DFT results

Experimentally, P2O5 (Fdd2) has a volume of 12.45 Å³/atom (diffraction). Within r2SCAN, o-phosphorus(V) oxide is found to have an average volume per atom of 13 Å³ per atom.

Within r²SCAN+rVV10, Cs3Ca2SnCl9 (space group P-3m1) is found to have a centroid of the occupied Cl 3p PDOS (E_VBM = 0) of -2.39 eV.

Within r²SCAN+rVV10, Cs3Sc3NpSe8 (space group R-3m) is found to have a VB1–VB2 splitting in the spin channel of the VBM of 0.03 eV.

La2RhCu4Ga3 (space group P-4m2) was studied in r2SCAN, where its ħω_p equals 4.47 eV, its root mean square (RMS) electron velocity on the Fermi surface equals 4.88 ×10⁵ m/s, its product of resistivity and mean free path equals 12.8 ×10⁻¹⁶ Ω m², its min. plasma freq. equals 3.09 eV, its Drude plasma energy (maximum over directions) equals 5.03 eV and its ρλ product along the best axis equals 10.3 ×10⁻¹⁶ Ω m².

C8H16N6S2 (space group C2/c) was studied in r²SCAN+rVV10, where its elastic modulus c44 equals 8.3 GPa, its elastic modulus c55 equals 7.8 GPa, its elastic modulus c66 equals 9.8 GPa, its elastic modulus c15 equals -4.7 GPa, its elastic modulus c25 equals 2.9 GPa and its elastic modulus c35 equals -0.2 GPa.

La2YAu (space group P4mm) was studied in r2SCAN, where its ρλ product along the least favorable axis equals 130 ×10⁻¹⁶ Ω m².

ScRh3Al2 (space group P4/mmm) was studied in r2SCAN, where its bare Drude plasma energy equals 3.70 eV, its smallest principal Drude plasma energy ħω_p equals 3.19 eV, its energy of the lowest-lying plasmon equals 16.96 eV, its opaque-surface solar absorptance α_sol equals 46 %, its VLT (10 nm film) equals 32 % and its hyperbolic bandwidth equals 0.00 eV.

ScPdIn2 (space group I4/mmm) was studied in r2SCAN, where its average Bader volume of Sc equals 11.9 Å³, its average Bader volume of Pd equals 21.2 Å³ and its average Bader volume of In equals 23.8 Å³.

Within r2SCAN, Na3Sr(BO3)2 (space group P-3m1) is found to have a mean O spin magnetic moment including the spin polarization it induces of 0.17 μ_B.

Within r2SCAN, AgAuSe2 (space group P2_1/c) is found to have a ratio of absorption cross-section to particle volume for a small sphere suspended in water at wavelengths of 400 to 700 nm of 20 μm²/μm³ and a ratio of absorption cross-section to particle volume for a small sphere suspended in water at wavelengths of 700 to 1350 nm of 3.1 μm²/μm³.

Within r²SCAN+rVV10 shifted to the HSE06 gap, NbSBr3 (space group C2/c) is found to have a real part of the refractive index for E ∥ b at 589 nm of 2.41, a refractive index at 589 nm in a direction 38° from the a axis of 2.59 and a refractive index at 29° from [001] at a wavelength of 589 nm of 3.01.

Within r²SCAN+rVV10, C18H17NO (space group P-1) is found to have a shear elastic modulus of 5.4 GPa, a Young modulus of 14.2 GPa, a Poisson's ratio of 0.32, a theoretical density of 1.37 g/cc, a bulk modulus of elasticity of 12.4 GPa and a universal anisotropy index A^U of 1.9.

Within r2SCAN, ZrTiPt6 (space group P4/mmm) is found to have an abs(CQ) for Ti of 1.13 MHz and a Ti NQR frequency ν_NQR (highest line) of 0.243 MHz.

Measurements on C6H12BNO6 (C2221) find a volume of 9.17 Å³/atom (293 K, diffraction). Within r²SCAN+rVV10, C6H12BNO6 (space group C222_1) is found to have an average volume per atom of 9 Å³ per atom.

Fe3B4 (space group Immm) was studied in r2SCAN, where its density of states at the Fermi level equals 0.26 per eV per atom.

Ca5In2N4 (space group Cmce) was studied in r2SCAN, where its average Bader volume of Ca equals 14.8 Å³, its average Bader volume of In equals 25.4 Å³ and its average Bader volume of N equals 19.8 Å³.